{"compound": "lithium yttrium tungstate", "space_group": "P2/c, #13", "system": "sulfur at the oxygen position (SO) (site 3 of 4), with 6.25% sulfur", "method": "r²SCAN", "computed largest gap near EF [eV]": 2.576, "computed E_LUMO − E_HOMO [eV]": 2.576}
{"compound": "Al2PSb", "space_group": "Cm, #8", "system": "arsenic at the antimony position (AsSb) (site 1 of 3), with 11.1% arsenic", "method": "HSE06", "computed largest gap near EF [eV]": 1.419, "computed E_LUMO − E_HOMO [eV]": 1.419}
{"compound": "GaAlAsSb", "space_group": "R3m, #160", "method": "HSE06", "computed largest gap near EF [eV]": 0.470, "computed E_LUMO − E_HOMO [eV]": 0.470}
{"compound": "Rb4SeTe", "space_group": "R-3m, #166", "system": "neutral vacant rubidium site (VRb) (4-fold site), periodic cell with 24 atoms", "method": "HSE06", "computed largest gap near EF [eV]": 2.342, "computed E_LUMO − E_HOMO [eV]": 0.000, "net spin magnetisation per cell [Bohr magnetons]": 1, "maximum local spin moment [Bohr magnetons]": 0.201}
{"compound": "ZrSn4S7Se3", "space_group": "P3m1, #156", "system": "neutral sulfur interstitial (S_i), periodic cell with 45 atoms", "method": "HSE06+D3(BJ)", "computed largest gap near EF [eV]": 1.263, "computed E_LUMO − E_HOMO [eV]": 1.263}
{"compound": "Hf3Ti2S10", "system": "2D sheet", "method": "PBEsol", "computed largest gap near EF [eV]": 0.395, "computed E_LUMO − E_HOMO [eV]": 0.395}
{"compound": "lanarkite-type dilead molybdate", "method": "r²SCAN", "computed largest gap near EF [eV]": 3.111, "computed E_LUMO − E_HOMO [eV]": 3.111, "measured": "band gap 4.25 eV (single crystal, optical absorption edge)"}
{"compound": "BaSrW2O8", "space_group": "I-4m2, #119", "system": "neutral vacant oxygen site (VO) (site 2 of 2), periodic cell with 36 atoms", "method": "HSE06", "computed largest gap near EF [eV]": 3.146, "computed E_LUMO − E_HOMO [eV]": 3.146}
{"compound": "GeBi2Te4", "space_group": "R-3m, #166", "system": "tungsten at the bismuth position (WBi), 1 of 8 replaced", "method": "r2SCAN+rVV10", "computed largest gap near EF [eV]": 0.386, "computed E_LUMO − E_HOMO [eV]": 0.386, "measured": "undoped GeBi2Te4 (R-3m): band gap 0.2 eV (0 K)"}
{"compound": "lutetium oxide", "space_group": "R-3c, #167", "system": "nitrogen at the oxygen position (NO), 1 of 18 replaced", "method": "PBEsol", "computed largest gap near EF [eV]": 2.970, "computed E_LUMO − E_HOMO [eV]": 0.264, "measured": "undoped Lu2O3 (cubic, Ia-3): band gap 5.8 eV"}
{"compound": "InGa3Al4P8", "space_group": "P1, #1", "method": "r²SCAN", "computed largest gap near EF [eV]": 1.786, "computed E_LUMO − E_HOMO [eV]": 1.786}
{"compound": "Hg2Zn6SeS7", "space_group": "P1", "system": "middle pair", "method": "PBEsol", "computed largest gap near EF [eV]": 0.972, "computed E_LUMO − E_HOMO [eV]": 0.972}
{"compound": "AlB4N5", "space_group": "I-4, #82", "system": "neutral aluminum-on-boron antisite defect (AlB), periodic cell with 30 atoms", "method": "PBEsol", "computed largest gap near EF [eV]": 3.578, "computed E_LUMO − E_HOMO [eV]": 3.578}
{"compound": "CsYZnTe3", "space_group": "Cmcm", "system": "Ga substituting for Zn, 1 in 6", "method": "r2SCAN+rVV10", "remark": "doubtful: a missing or small moment may come from starting with too little spin, or none", "computed largest gap near EF [eV]": 1.314, "computed E_LUMO − E_HOMO [eV]": 0.000}
{"compound": "Al7P3As4", "space_group": "Cm, #8", "system": "antimony at the phosphorus position (SbP) (site 3 of 3), with 11.1% antimony", "method": "HSE06", "computed largest gap near EF [eV]": 2.060, "computed E_LUMO − E_HOMO [eV]": 2.060}
{"compound": "Ti2VO5", "space_group": "C2/c, #15", "system": "neutral oxygen interstitial (O_i), periodic cell with 32 atoms", "method": "r2SCAN+D3(BJ)", "computed largest gap near EF [eV]": 0.256, "computed E_LUMO − E_HOMO [eV]": 0.027}